Simulation summary

Mg2AsI in R3m, +3% uniaxial strain along [11-20], other dimensions held by PBEsol -> nearest-neighbor distance averaged over all atoms 2.620 angstrom, distance from iodine to the closest atom in its first coordination shell 2.945 angstrom, largest I–ligand distance in the first coordination shell 3.336 angstrom
cubic Ge2In2O7, under 4 GPa pressure by HSE06@PBE -> calculated energy gap 3.20 eV; vs measured: Ge2In2O7 (C2/m) at ambient pressure: band gap = 4.43 eV
rhombohedral BaO3Ti, -1.5% uniaxial strain parallel to [0001] by revPBE -> conduction-band effective mass 0.90 m_0; vs measured: BaO3Ti (P4mm): electron mass = 6.5 m_e (n-type)
Bi4O3Se3, nanosheet by PBE0@PBE -> calculated energy gap 1.86 eV
Hf2Se6Zr in P-3m1, biaxial ε∥ = +0.8%, (0001) plane by HSE06@PBE -> calculated minimum vertical band gap 1.981 eV
As3In4P in P-43m, +0.75% uniaxial strain parallel to [001] by GFN1-xTB (tight binding) -> strain energy per atom 0.137 meV/atom, σ (uniaxial, tension positive) 0.220 GPa
FePtNi in P3m1, +2% biaxial strain in the (0001) plane by LDA -> V/N 12.5 Å3/atom
O2Si in Fd-3m, under 1.5 GPa pressure by BKS (force field) -> V/N 16.8 Å3/atom; vs measured: O2Si (Fd-3m) at ambient pressure: volume = 15.04 Å³/atom (diffraction)
hercynite (Al2FeO4), +2% [110] uniaxial strain, lateral dimensions fixed by PBE -> highest spin magnetic moment among all atomic sites 3.490 μ_B, strain energy per atom 3.628 meV/atom, σ (uniaxial, tension positive) 6.011 GPa
La4N2Te3 in Pnnm by PBE -> bulk elastic modulus 51 GPa
Mg2O3Zn in P-3m1, -1% uniaxial strain parallel to [0001] by r2SCAN -> calculated energy gap 3.96 eV
HfO8Si2Sn in Pm by PBE -> calculated energy gap 2.12 eV
Cu3Ni3Sn2 in R-3m by PBEsol -> density of electronic states g(E) within roughly 0.2 eV on either side of the Fermi level 0.439 states/eV per atom
InAlO3 in R3c by PBE -> V/N 10.6 Å3/atom
Ag6BrClCr2O8 in P4mm by PBE -> V/N 16.8 Å3/atom
GeO4Si in Cmmm, +1% uniaxial strain parallel to [010] by PBE -> strain energy per atom 1.143 meV/atom, σ (uniaxial, tension positive) 4.121 GPa